Q: What does r2SCAN give for a Te-for-P substitution (site 3 of 7) in Al2Ga6NP7 (R3m) (on 1 of 21 sublattice sites)?
A: The a-axis lattice constant is 3.817 Å, the cell length c is 74.72 Å, the average distance from the dopant site to its 4 nearest neighbors is 2.643 Å and the ΔV_atom/V_atom is 2.222 %.

Task: estimate the PBEsol result for a Mn-for-Ru substitution (site 3 of 3) in intermetallic Ru6RhAl7 (P4/mmm) (Mn doping level: 16.7%).
Answer: a-axis lattice constant 2.969 Å, cell length c 20.84 Å, average distance from the dopant site to its 8 nearest neighbors 2.591 Å and ΔV_atom/V_atom -0.376 %

Task: estimate the PBEsol result for Hg substituting for In (site 6 of 7) in In7AlPSb7 (Pm) (14.3% Hg).
Answer: a-axis lattice constant 6.636 Å, b-axis length 5.617 Å, cell length c 10.91 Å, average distance from the dopant site to its 10 nearest neighbors 3.302 Å and ΔV_atom/V_atom -0.530 %

Task: estimate the r2SCAN result for a Se-for-Sb substitution (site 2 of 2) in ordered ScAs0.25Sb0.75 (Cmmm) (on 1 of 12 sublattice sites).
Answer: a-axis lattice constant 8.159 Å, b-axis length 11.52 Å, cell length c 4.061 Å, average distance from the dopant site to its 6 nearest neighbors 2.831 Å and ΔV_atom/V_atom -1.316 %

Task: estimate the r2SCAN result for Yb3Cu4Si4 (ytterbium copper silicide) (C2/m).
Answer: a-axis lattice constant 7.720 Å, b-axis length 13.48 Å and cell length c 4.117 Å

Q: What does r2SCAN give for HfPtSi (hafnium platinum silicide) (P21/m)?
A: The a-axis lattice constant is 6.558 Å, the b-axis length is 3.915 Å, the cell length c is 11.24 Å, the theoretical density is 13.86 g/cm3, the mean distance to the closest neighbouring atom is 2.548 Å and the angle β between the conventional lattice vectors a and c is 90.17 °.

Task: estimate the r2SCAN result for Al2Ga4In6GeSb11 (Fmm2).
Answer: a-axis lattice constant 8.844 Å, b-axis length 8.915 Å and cell length c 38.30 Å

Q: What does PBEsol give for a Be-for-Mn substitution (5-fold site) in Mn3N2 (manganese nitride) (I4/mmm) (on 1 of 24 sublattice sites)?
A: The a-axis lattice constant is 2.801 Å, the cell length c is 11.56 Å, the average distance from the dopant site to its 5 nearest neighbors is 1.936 Å and the ΔV_atom/V_atom is -1.004 %.

Q: What does r2SCAN give for a Pt-for-Au substitution (next to 9 Au and 3 Zn) in intermetallic Au3Zn (R-3m) (Pt doping level: 16.7%)?
A: The a-axis lattice constant is 2.911 Å, the cell length c is 26.85 Å, the average distance from the dopant site to its 12 nearest neighbors is 2.822 Å and the ΔV_atom/V_atom is -2.156 %.

Q: What does r2SCAN+D3(BJ) give for a Cr-for-Mo substitution (next to 6 S) in Mo3NbS7Se (Pm) (on 1 of 6 sublattice sites)?
A: The a-axis lattice constant is 5.576 Å, the b-axis length is 3.230 Å, the cell length c is 12.30 Å, the average distance from the dopant site to its 6 nearest neighbors is 2.364 Å and the ΔV_atom/V_atom is -0.326 %.

Task: estimate the r2SCAN result for CsCu3O2 (P-3m1).
Answer: a-axis lattice constant 5.105 Å and cell length c 5.591 Å
In the lab, it shows a = 5.25, c = 5.442 Å (diffraction).

Task: estimate the r2SCAN result for a Hg-for-Ag substitution in Rb2AgFeF6 (rubidium silver iron fluoride) (Fm-3m) (on 1 of 4 sublattice sites) (remark: not the ground state).
Answer: a-axis lattice constant 8.705 Å, average distance from the dopant site to its 6 nearest neighbors 2.436 Å and ΔV_atom/V_atom 2.061 %

Task: estimate the r2SCAN result for an Al-for-Zn substitution in Zn3AuRhIrZr3 (P3) (on 1 of 9 sublattice sites).
Answer: a-axis lattice constant 7.278 Å, cell length c 3.391 Å, average distance from the dopant site to its 4 nearest neighbors 2.610 Å and ΔV_atom/V_atom 0.295 %

Q: What does r2SCAN give for ordered In0.875Ga0.125Te (C2)?
A: The a-axis lattice constant is 11.14 Å, the b-axis length is 8.594 Å and the cell length c is 11.17 Å.

Task: estimate the r2SCAN result for a Hf-for-Ti substitution (next to 4 Co, 4 Mo and 6 Ti) in intermetallic Ti4MoCo3 (P4/mmm) (on 1 of 16 sublattice sites).
Answer: a-axis lattice constant 3.046 Å, cell length c 11.86 Å, average distance from the dopant site to its 14 nearest neighbors 2.857 Å and ΔV_atom/V_atom 1.175 %

Task: estimate the r2SCAN result for a Cr-for-Hf substitution (site 1 of 2) in CaHf4S8 (calcium hafnium sulfide) (R-3m) (on 1 of 8 sublattice sites).
Answer: a-axis lattice constant 7.245 Å, cell length c 19.95 Å, average distance from the dopant site to its 6 nearest neighbors 2.522 Å and ΔV_atom/V_atom 0.487 %